First-principles data

compound; symmetry; functional; average volume per atom [Å³ per atom]; measured
Zr3B4N; R-3m, no. 166; r²SCAN; 10.8; -
KBaInBr4 (potassium barium indium bromide); Cc, no. 9; r2SCAN+rVV10; 33.3; -
NbVAs (niobium vanadium arsenide); P-62m, no. 189; r²SCAN; 15.1; -
BaPb3Se4; I4/mmm; r2SCAN+rVV10; 30.8; -
Ba2Sr2SnTe5 (barium strontium tin telluride); Imm2, no. 44; r2SCAN+rVV10; 39.0; -
Ta(TeO3)2Cl; R-3m, no. 166; r2SCAN+rVV10; 17.1; -
Zr3AuH2; P42/mmc; r²SCAN; 15.0; -
LiAuSe (lithium gold selenide); Cmme, no. 67; r2SCAN+rVV10; 21.2; -
beta-lithium orthovanadate; -; r²SCAN; 10.5; volume = 10.65 Å³/atom (diffraction)
Ba2MgCdTe4 (barium magnesium cadmium telluride); Pmc21, no. 26; r²SCAN; 37.4; -
KZnScTe3 (potassium zinc scandium telluride); Cmmm, no. 65; r²SCAN; 32.4; -
HfN2; I4/mcm; r²SCAN; 9.7; -